First-principles data

Experimentally, CdS (P63mc) has an electron mobility of 350 cm²/(V s) (hexagonal, 300 K), an electron mobility of 265 cm²/(V s) (in the basal plane, 295 K, drift mobility, time of flight), an electron mobility of 0.034 m²/(V s) (300 K, pure) and a hole mobility of 50 cm²/(V s) (wurtzite, 300 K). PBEsol on HSE06 bands + spin-orbit coupling predicts that wurtzite CdS (P63mc) has a μn (directional avg., T = 300 K) of 386.1 cm2/V·s, a μn (⊥ c, T = 300 K) of 389.0 cm2/V·s, a μe along c at 300 K of 380.4 cm2/V·s, a μe along the stress axis at 300 K of 389.0 cm2/V·s, an average μe perpendicular to the stress direction at T = 300 K of 384.7 cm2/V·s and a directionally averaged hole mobility at 300 K of 23.80 cm2/V·s. PBEsol on HSE06 bands + spin-orbit coupling predicts that B3 BeS has a μn (directional avg., T = 300 K) of 508.4 cm2/V·s, an electron mobility at 300 K averaged over directions in the strained plane of 508.4 cm2/V·s, an electron mobility μe normal to the strain plane at 300 K of 508.4 cm2/V·s, a directionally averaged hole mobility at 300 K of 136.7 cm2/V·s, a μp (∥ strained plane, avg., 300 K) of 136.7 cm2/V·s and a hole drift mobility perpendicular to the plane of strain (T = 300 K) of 136.7 cm2/V·s. PBEsol on HSE06 bands + spin-orbit coupling predicts that ScIn₂AlN₄ (Cmmm, orthorhombic) (-3% [001] uniaxial strain) has a μn (directional avg., T = 300 K) of 604.8 cm2/V·s, a μe along the stress axis at 300 K of 618.3 cm2/V·s, an average μe perpendicular to the stress direction at T = 300 K of 598.0 cm2/V·s, a directionally averaged hole mobility at 300 K of 104.3 cm2/V·s, a hole mobility along the stress direction at 300 K of 200.1 cm2/V·s and an average hole mobility perpendicular to the stress at 300 K of 56.36 cm2/V·s. When SnS (Pnma) is measured, the electron mobility is 92 cm²/(V s) (single crystal, 1.7e+18 carriers per cm³, 298 K, n-type, S-deficient SnS1-x (Sn:S about 1:0.96)). PBEsol on HSE06 bands + spin-orbit coupling predicts that orthorhombic SnS (Pnma, orthorhombic) has a μn (directional avg., T = 300 K) of 207.5 cm2/V·s. PBEsol on HSE06 bands + spin-orbit coupling gives AlBN₂ (Cm, monoclinic) (at p = 3 GPa) a μn (directional avg., T = 300 K) of 144.4 cm2/V·s. PBEsol on HSE06 bands + spin-orbit coupling gives YScIn₂N₄ (Pmm2, orthorhombic) a μn (directional avg., T = 300 K) of 516.8 cm2/V·s, a μe along the stress axis at 300 K of 712.1 cm2/V·s and an average μe perpendicular to the stress direction at T = 300 K of 419.2 cm2/V·s. Measurements on unstrained SiC (3C, F-43m) find an electron mobility of 1000 cm²/(V s) (300 K, Hall mobility) and a hole mobility of 40 cm²/(V s) (300 K, maximum). PBEsol on HSE06 bands + spin-orbit coupling gives 3C-SiC ((111) in-plane biaxial strain of +1%) a μn (directional avg., T = 300 K) of 2001 cm2/V·s, an electron mobility at 300 K averaged over directions in the strained plane of 2033 cm2/V·s, an electron mobility μe normal to the strain plane at 300 K of 1938 cm2/V·s, a directionally averaged hole mobility at 300 K of 303.7 cm2/V·s, a μp (∥ strained plane, avg., 300 K) of 106.3 cm2/V·s and a hole drift mobility perpendicular to the plane of strain (T = 300 K) of 698.3 cm2/V·s. PBEsol on HSE06 bands + spin-orbit coupling gives zinc-blende SiGe (F-43m) a μn (directional avg., T = 300 K) of 935.7 cm2/V·s and a directionally averaged hole mobility at 300 K of 1419 cm2/V·s. PBEsol on HSE06 bands + spin-orbit coupling gives Mg₃ZnO₄ (C2/m, monoclinic) ((010) in-plane biaxial strain of -1.6%) a μn (directional avg., T = 300 K) of 241.4 cm2/V·s, an electron mobility at 300 K averaged over directions in the strained plane of 245.1 cm2/V·s and an electron mobility μe normal to the strain plane at 300 K of 234.0 cm2/V·s. PBEsol on HSE06 bands + spin-orbit coupling predicts that GeSi₃ (P4̄m2, tetragonal) (under +1.5% shear between [100] and [001]) (remark: doubtful) has a μn (directional avg., T = 300 K) of 1886 cm2/V·s and a directionally averaged hole mobility at 300 K of 1709 cm2/V·s. PBEsol on HSE06 bands + spin-orbit coupling gives AlSiP (R3m, rhombohedral) a μn (directional avg., T = 300 K) of 283.5 cm2/V·s, a μn (⊥ c, T = 300 K) of 353.1 cm2/V·s, a μe along c at 300 K of 144.3 cm2/V·s, a directionally averaged hole mobility at 300 K of 195.9 cm2/V·s, a hole mobility perpendicular to the c axis at 300 K of 254.7 cm2/V·s and a μh along c at 300 K of 78.38 cm2/V·s. PBEsol on HSE06 bands + spin-orbit coupling gives YSc2InN4 (Pmm2) (-2% biaxial strain in the (010) plane) a μn (directional avg., T = 300 K) of 305.2 cm2/V·s, an electron mobility at 300 K averaged over directions in the strained plane of 380.8 cm2/V·s, an electron mobility μe normal to the strain plane at 300 K of 154.1 cm2/V·s, a directionally averaged hole mobility at 300 K of 150.4 cm2/V·s, a μp (∥ strained plane, avg., 300 K) of 204.1 cm2/V·s and a hole drift mobility perpendicular to the plane of strain (T = 300 K) of 42.93 cm2/V·s. PBEsol on HSE06 bands + spin-orbit coupling gives Al₂PBi (I4̄2d, tetragonal) (-1.5% [001] uniaxial strain) (remark: doubtful) a μn (directional avg., T = 300 K) of 550.2 cm2/V·s, a μe along the stress axis at 300 K of 182.9 cm2/V·s, an average μe perpendicular to the stress direction at T = 300 K of 733.8 cm2/V·s, a directionally averaged hole mobility at 300 K of 457.6 cm2/V·s and an average hole mobility perpendicular to the stress at 300 K of 309.8 cm2/V·s. PBEsol on HSE06 bands + spin-orbit coupling gives SrP (P6̄m2, hexagonal) a μn (directional avg., T = 300 K) of 105.4 cm2/V·s, a μn (⊥ c, T = 300 K) of 50.70 cm2/V·s, a μe along c at 300 K of 214.8 cm2/V·s, a directionally averaged hole mobility at 300 K of 41.97 cm2/V·s, a hole mobility perpendicular to the c axis at 300 K of 34.45 cm2/V·s and a μh along c at 300 K of 57.02 cm2/V·s. When SnO2 (rutile, P42/mnm) is measured, the electron mobility is 240 cm²/(V s) (highest reported, undoped). PBEsol on HSE06 bands + spin-orbit coupling gives cassiterite (SnO₂) (+3.6% [001] uniaxial strain) a μn (directional avg., T = 300 K) of 414.9 cm2/V·s, a μe along the stress axis at 300 K of 522.5 cm2/V·s and an average μe perpendicular to the stress direction at T = 300 K of 361.1 cm2/V·s. PBEsol on HSE06 bands + spin-orbit coupling gives MgCdZnO3 (P3m1) (-0.75% uniaxial strain along [1-100]) a μn (directional avg., T = 300 K) of 198.0 cm2/V·s, a μe along the stress axis at 300 K of 173.7 cm2/V·s and an average μe perpendicular to the stress direction at T = 300 K of 210.1 cm2/V·s. PBEsol on HSE06 bands + spin-orbit coupling gives ScAl3N4 (P3m1) a μn (directional avg., T = 300 K) of 42.89 cm2/V·s, a μn (⊥ c, T = 300 K) of 64.23 cm2/V·s, a μe along c at 300 K of 0.203 cm2/V·s, a directionally averaged hole mobility at 300 K of 45.52 cm2/V·s, a hole mobility perpendicular to the c axis at 300 K of 45.88 cm2/V·s and a μh along c at 300 K of 44.82 cm2/V·s. PBEsol on HSE06 bands + spin-orbit coupling gives YScInN₃ (Imm2, orthorhombic) ((001) in-plane biaxial strain of -1.5%) a μn (directional avg., T = 300 K) of 255.3 cm2/V·s, an electron mobility at 300 K averaged over directions in the strained plane of 181.0 cm2/V·s, an electron mobility μe normal to the strain plane at 300 K of 403.9 cm2/V·s, a directionally averaged hole mobility at 300 K of 92.10 cm2/V·s, a μp (∥ strained plane, avg., 300 K) of 101.8 cm2/V·s and a hole drift mobility perpendicular to the plane of strain (T = 300 K) of 72.76 cm2/V·s. PBEsol on HSE06 bands + spin-orbit coupling predicts that B3 MgSe ((110) in-plane biaxial strain of +1%) has a μn (directional avg., T = 300 K) of 311.9 cm2/V·s, an electron mobility at 300 K averaged over directions in the strained plane of 315.6 cm2/V·s, an electron mobility μe normal to the strain plane at 300 K of 304.4 cm2/V·s, a directionally averaged hole mobility at 300 K of 20.25 cm2/V·s, a μp (∥ strained plane, avg., 300 K) of 12.20 cm2/V·s and a hole drift mobility perpendicular to the plane of strain (T = 300 K) of 36.37 cm2/V·s. When GaN (hexagonal, P63mc) is measured, the electron mobility is 900 cm²/(V s) (298 K). When GaN (wurtzite, P63mc) is measured, the electron mobility is 1250 cm²/(V s), the electron mobility is 1000 cm²/(V s), the hole mobility is 30 cm²/(V s) and the hole mobility is 30 cm²/(V s) (highest value). PBEsol on HSE06 bands + spin-orbit coupling predicts that GaN (P42/mnm) has a μn (directional avg., T = 300 K) of 1559 cm2/V·s, a μn (⊥ c, T = 300 K) of 1510 cm2/V·s, a μe along c at 300 K of 1656 cm2/V·s, a directionally averaged hole mobility at 300 K of 66.14 cm2/V·s and a hole mobility perpendicular to the c axis at 300 K of 75.46 cm2/V·s. Measurements on BN (cubic, F-43m) find a hole mobility of 500 cm²/(V s) (5e+18 carriers per cm³, Hall mobility, p-type). Measurements on unstrained BN (cubic, F-43m) find an electron mobility of 200 cm²/(V s) (300 K). PBEsol on HSE06 bands + spin-orbit coupling gives w-BN (P63mc) (+1.2% uniaxial strain along [11-20]) a μn (directional avg., T = 300 K) of 2380 cm2/V·s, a μe along the stress axis at 300 K of 2162 cm2/V·s, an average μe perpendicular to the stress direction at T = 300 K of 2489 cm2/V·s, a directionally averaged hole mobility at 300 K of 659.6 cm2/V·s, a hole mobility along the stress direction at 300 K of 479.4 cm2/V·s and an average hole mobility perpendicular to the stress at 300 K of 749.7 cm2/V·s. PBEsol on HSE06 bands + spin-orbit coupling gives B₃N₂P (I4̄m2, tetragonal) (at p = 6 GPa) a μn (directional avg., T = 300 K) of 546.8 cm2/V·s, a μn (⊥ c, T = 300 K) of 505.2 cm2/V·s, a μe along c at 300 K of 629.8 cm2/V·s, a directionally averaged hole mobility at 300 K of 181.5 cm2/V·s, a hole mobility perpendicular to the c axis at 300 K of 226.8 cm2/V·s and a μh along c at 300 K of 91.02 cm2/V·s. PBEsol on HSE06 bands + spin-orbit coupling gives GeO₂ (I4₁/amd, tetragonal) a μn (directional avg., T = 300 K) of 405.5 cm2/V·s, a μn (⊥ c, T = 300 K) of 397.2 cm2/V·s and a μe along c at 300 K of 421.9 cm2/V·s. PBEsol on HSE06 bands + spin-orbit coupling gives GaAlB₂N₄ (Amm2, orthorhombic) a μn (directional avg., T = 300 K) of 287.5 cm2/V·s, an electron mobility at 300 K averaged over directions in the strained plane of 198.7 cm2/V·s, an electron mobility μe normal to the strain plane at 300 K of 465.0 cm2/V·s, a directionally averaged hole mobility at 300 K of 150.8 cm2/V·s, a μp (∥ strained plane, avg., 300 K) of 175.2 cm2/V·s and a hole drift mobility perpendicular to the plane of strain (T = 300 K) of 102.2 cm2/V·s. PBEsol on HSE06 bands + spin-orbit coupling predicts that MgGeN2 (R3m) has a μn (directional avg., T = 300 K) of 903.3 cm2/V·s, a μn (⊥ c, T = 300 K) of 1002 cm2/V·s and a μe along c at 300 K of 705.2 cm2/V·s. When GaP0.5As0.5 (alloy, F-43m) is measured, the electron mobility is 250 cm²/(V s) (single crystal, film, 1.5e+17 carriers per cm³, 300 K, epitaxial, n-type, Se, Te or Sn doped). PBEsol on HSE06 bands + spin-orbit coupling gives Ga₂PAs (P3m1, trigonal) ((0001) in-plane biaxial strain of +1%) a μn (directional avg., T = 300 K) of 1269 cm2/V·s, an electron mobility at 300 K averaged over directions in the strained plane of 1724 cm2/V·s, an electron mobility μe normal to the strain plane at 300 K of 360.7 cm2/V·s, a directionally averaged hole mobility at 300 K of 461.9 cm2/V·s, a μp (∥ strained plane, avg., 300 K) of 593.1 cm2/V·s and a hole drift mobility perpendicular to the plane of strain (T = 300 K) of 199.6 cm2/V·s. PBEsol on HSE06 bands + spin-orbit coupling predicts that PtS₂ (P6₃mc, hexagonal) ((0001) in-plane biaxial strain of -0.8%) has a μn (directional avg., T = 300 K) of 520.0 cm2/V·s, an electron mobility at 300 K averaged over directions in the strained plane of 551.7 cm2/V·s, an electron mobility μe normal to the strain plane at 300 K of 456.7 cm2/V·s, a directionally averaged hole mobility at 300 K of 25.00 cm2/V·s, a μp (∥ strained plane, avg., 300 K) of 27.57 cm2/V·s and a hole drift mobility perpendicular to the plane of strain (T = 300 K) of 19.86 cm2/V·s. PBEsol on HSE06 bands + spin-orbit coupling gives RbKMg2As2 (P4mm) a μn (directional avg., T = 300 K) of 339.5 cm2/V·s, a μn (⊥ c, T = 300 K) of 367.9 cm2/V·s, a μe along c at 300 K of 282.5 cm2/V·s, a directionally averaged hole mobility at 300 K of 24.59 cm2/V·s, a hole mobility perpendicular to the c axis at 300 K of 34.35 cm2/V·s and a μh along c at 300 K of 5.069 cm2/V·s. PBEsol on HSE06 bands + spin-orbit coupling predicts that InAlPAs (R3m, rhombohedral) (at p = 3 GPa) has a μn (directional avg., T = 300 K) of 400.4 cm2/V·s, a μn (⊥ c, T = 300 K) of 355.7 cm2/V·s, a μe along c at 300 K of 489.6 cm2/V·s, a directionally averaged hole mobility at 300 K of 213.2 cm2/V·s, a hole mobility perpendicular to the c axis at 300 K of 266.7 cm2/V·s and a μh along c at 300 K of 106.1 cm2/V·s. PBEsol on HSE06 bands + spin-orbit coupling predicts that BaSrTe₂ (P4/mmm, tetragonal) has a μn (directional avg., T = 300 K) of 52.48 cm2/V·s, a μn (⊥ c, T = 300 K) of 54.80 cm2/V·s and a μe along c at 300 K of 47.84 cm2/V·s. PBEsol on HSE06 bands + spin-orbit coupling gives GeSi₅ (P3m1, trigonal) ((0001) in-plane biaxial strain of -0.75%) (remark: doubtful) a μn (directional avg., T = 300 K) of 1335 cm2/V·s, an electron mobility at 300 K averaged over directions in the strained plane of 1279 cm2/V·s and an electron mobility μe normal to the strain plane at 300 K of 1445 cm2/V·s. PBEsol on HSE06 bands + spin-orbit coupling gives InGaAl₂N₄ (R3m, rhombohedral) a μn (directional avg., T = 300 K) of 882.5 cm2/V·s, a μn (⊥ c, T = 300 K) of 827.6 cm2/V·s, a μe along c at 300 K of 992.2 cm2/V·s, an electron mobility at 300 K averaged over directions in the strained plane of 827.6 cm2/V·s, an electron mobility μe normal to the strain plane at 300 K of 992.2 cm2/V·s and a directionally averaged hole mobility at 300 K of 24.89 cm2/V·s.